AlB4N5 [R3m]
functional: DFT-r2SCAN
lattice constant a: 2.670 Å
lattice constant c: 32.84 Å
density: 3.447 g/cm³
mean distance to the nearest neighbour: 1.568 Å

alpha-GeSe [Pnma]
functional: r2SCAN+rVV10
lattice constant a: 10.97 Å
lattice constant b: 3.800 Å
lattice constant c: 4.540 Å
density: 5.322 g/cm³
mean distance to the nearest neighbour: 2.558 Å
shortest distance from Se to its first shell of neighbours: 2.558 Å
lab value: a = 10.842, b = 3.839, c = 4.395 Å (295 K, powder XRD, on the paper's own axes), density 5.6 g/cm³

SrGeN$_{2}$ [I$\bar{4}$2d]
functional: DFT-r2SCAN
lattice constant a: 5.647 Å
lattice constant c: 7.190 Å
density: 5.455 g/cm³
mean distance to the nearest neighbour: 2.054 Å
mean distance from Ge to its 4 nearest neighbours: 1.876 Å

Ba$_{3}$Lu$_{4}$O$_{9}$ [R32], -2% biaxial strain in the (0001) plane
functional: DFT-r2SCAN
lattice constant a: 5.879 Å
lattice constant c: 25.16 Å
density: 8.308 g/cm³
mean distance to the nearest neighbour: 2.252 Å
shortest distance from Ba to its first shell of neighbours: 2.663 Å
longest distance from Ba to its first shell of neighbours: 2.749 Å

Au$_{2}$AgZn [P4/mmm]
functional: DFT-r2SCAN
lattice constant a: 2.983 Å
lattice constant c: 7.417 Å
density: 14.27 g/cm³
mean distance to the nearest neighbour: 2.757 Å
mean distance from Zn to its 12 nearest neighbours: 2.796 Å

Pb$_{3}$SnTe$_{4}$ [R$\bar{3}$m]
functional: DFT-r2SCAN
lattice constant a: 4.590 Å
lattice constant c: 45.03 Å
density: 7.582 g/cm³
mean distance to the nearest neighbour: 3.238 Å

ZrPt2S2Se4 [Cm]
functional: r2SCAN+D3(BJ)
lattice constant a: 18.36 Å
lattice constant b: 3.681 Å
lattice constant c: 5.826 Å
density: 7.270 g/cm³
mean distance to the nearest neighbour: 2.482 Å
β of the conventional cell: 91.17 °

Cd$_{4}$SeTe$_{3}$ [Pm]
functional: DFT-HSE06
lattice constant a: 7.470 Å
lattice constant b: 4.564 Å
lattice constant c: 7.905 Å
density: 5.615 g/cm³
mean distance to the nearest neighbour: 2.753 Å
β of the conventional cell: 90.03 °

Cu$_{2}$CdPbS$_{2}$Se$_{2}$ [C2]
functional: DFT-r2SCAN
lattice constant a: 12.76 Å
lattice constant b: 5.760 Å
lattice constant c: 5.779 Å
density: 5.860 g/cm³
mean distance to the nearest neighbour: 2.397 Å
β of the conventional cell: 116.8 °

KCdSbCl6 [P312]
functional: DFT-r2SCAN
lattice constant a: 6.884 Å
lattice constant c: 6.790 Å
density: 2.896 g/cm³
mean distance to the nearest neighbour: 2.703 Å
mean distance from Cl to its 2 nearest neighbours: 2.658 Å

SnSi4C5 [I-4]
functional: DFT-r2SCAN
lattice constant a: 7.083 Å
lattice constant c: 4.496 Å
density: 4.287 g/cm³
mean distance to the nearest neighbour: 1.913 Å

InAlPAs [P3m1], at 3 GPa
functional: DFT-r2SCAN
lattice constant a: 4.031 Å
lattice constant c: 6.634 Å
density: 4.405 g/cm³
mean distance to the nearest neighbour: 2.408 Å
shortest distance from Al to its first shell of neighbours: 2.340 Å
longest distance from Al to its first shell of neighbours: 2.453 Å

chalcopyrite AuInTe$_{2}$
functional: DFT-r2SCAN
lattice constant a: 6.439 Å
lattice constant c: 12.87 Å
density: 7.056 g/cm³
mean distance to the nearest neighbour: 2.765 Å
mean distance from Au to its 4 nearest neighbours: 2.742 Å

Ca$_{3}$MoO$_{6}$ [R$\bar{3}$]
functional: DFT-HSE06
lattice constant a: 9.334 Å
lattice constant c: 10.95 Å
density: 3.764 g/cm³
mean distance to the nearest neighbour: 2.029 Å

BeCu2SnSe4 [I-4]
functional: DFT-HSE06
lattice constant a: 5.624 Å
lattice constant c: 11.00 Å
density: 5.450 g/cm³
mean distance to the nearest neighbour: 2.335 Å
mean distance from Se to its 4 nearest neighbours: 2.422 Å

In2GaAlSb4 [I-42m]
functional: DFT-r2SCAN
lattice constant a: 6.343 Å
lattice constant c: 12.75 Å
density: 5.266 g/cm³
mean distance to the nearest neighbour: 2.718 Å

Sn2GeSi [C2]
functional: DFT-r2SCAN
lattice constant a: 8.589 Å
lattice constant b: 8.591 Å
lattice constant c: 7.336 Å
density: 5.074 g/cm³
mean distance to the nearest neighbour: 2.507 Å
β of the conventional cell: 125.2 °

Ba2Au [Fm-3m]
functional: DFT-r2SCAN
lattice constant a: 7.930 Å
density: 6.281 g/cm³
mean distance to the nearest neighbour: 3.434 Å

AgAl3 [Cmcm]
functional: DFT-r2SCAN
lattice constant a: 8.017 Å
lattice constant b: 8.040 Å
lattice constant c: 4.055 Å
density: 4.799 g/cm³
mean distance to the nearest neighbour: 2.799 Å

Sc$_{2}$N [I4$_{1}$/amd]
functional: DFT-r2SCAN
lattice constant a: 4.455 Å
lattice constant c: 9.658 Å
density: 3.602 g/cm³
mean distance to the nearest neighbour: 2.234 Å

HgIn$_{4}$Sb$_{4}$S [R3m]
functional: DFT-PBEsol
lattice constant a: 4.557 Å
lattice constant c: 54.92 Å
density: 5.947 g/cm³
mean distance to the nearest neighbour: 2.726 Å
shortest distance from In to its first shell of neighbours: 2.488 Å
longest distance from In to its first shell of neighbours: 2.823 Å

GaAlNP [R3m]
functional: DFT-r2SCAN
lattice constant a: 3.519 Å
lattice constant c: 17.35 Å
density: 3.792 g/cm³
mean distance to the nearest neighbour: 2.033 Å
shortest distance from N to its first shell of neighbours: 1.877 Å
longest distance from N to its first shell of neighbours: 2.117 Å

Si5C3 [R3m], +1% uniaxial strain along [0001]
functional: DFT-r2SCAN
lattice constant a: 3.162 Å
lattice constant c: 34.60 Å
density: 2.934 g/cm³
mean distance to the nearest neighbour: 1.893 Å
shortest distance from C to its first shell of neighbours: 1.643 Å
longest distance from C to its first shell of neighbours: 1.928 Å

α-YSF [P4/nmm]
functional: DFT-r2SCAN
lattice constant a: 3.777 Å
lattice constant c: 6.820 Å
density: 4.777 g/cm³
mean distance to the nearest neighbour: 2.564 Å
lab value: a = 3.77, c = 6.8 Å (α (PbFCl type), X-ray powder diffraction), density 4.79 g/cm³ (tetragonal PbFCl type, X-ray density)